Formula & Space group & Case & measured & Method & Remark & Result \\
\hline
zinc-blende CdSe & F-43m & -1.6% biaxial strain in the (001) plane & unstrained CdSe (zinc blende, F-43m): density = 5.66 g/cm³ & DFT-PBEsol & - & density 5.684 g/cc; average nearest-neighbor distance 2.629 Å; minimum first-shell distance around Cd 2.629 Å; largest Cd–ligand distance in the first coordination shell 2.629 Å; out-of-plane strain ε⊥ for the (001) orientation 2.289 % \\
CsCl-type PdCu & - & at 5 GPa & PdCu (Pm-3m) at ambient pressure: volume = 13.34 Å³/atom (diffraction) & CHGNet 0.3.0 (machine-learned potential) & - & atomic volume 13 Å^3/atom \\
TaMo & P4/nmm & on the lattice of WMo & - & DFT-r2SCAN & - & theoretical bandgap 0.0 eV \\
6H-SiC & P6₃mc & - & volume = 10.36 Å³/atom (6-layer polytype, diffraction) & DFT-PBEsol & - & atomic volume 10 Å^3/atom \\
antifluorite Na₂Se & - & - & - & DFT-PBE & - & theoretical minimum direct energy gap 2.002 eV \\
WC-type NbN & P6̄m2 & -1% biaxial strain in the (11-20) plane & - & DFT-PBEsol & - & out-of-plane strain ε⊥ for the (112̄0) orientation 0.610 % \\
Zr3Al & Pm-3m & - & volume = 21.18 Å³/atom (diffraction) & PET-MAD-S 1.6 (machine-learned potential) & - & atomic volume 21 Å^3/atom \\
SrPb₃Te₄ & Pm3̄m & - & - & DFT-PBE & doubtful & SrTe–PbTe mixing energy (Fm3̄m endmembers as reference) 8.357 meV/atom \\